Crystal & Space group & Case & Theory & Driving force to decompose in water at pH 1 and 0.7 V [eV per atom] & Share of its atoms other than O and H that dissolve or leave as gas at pH 1 and 0.7 V [%] & Volume of the solids with oxygen that it turns into at pH 1 and 0.7 V, over its own \\
\hline
BaMg12Au6 & R-3m & pH: 1 & a Pourbaix diagram (r2SCAN, with tabulated energies of ions and oxides) & 3.91 & 68 & 0.0 \\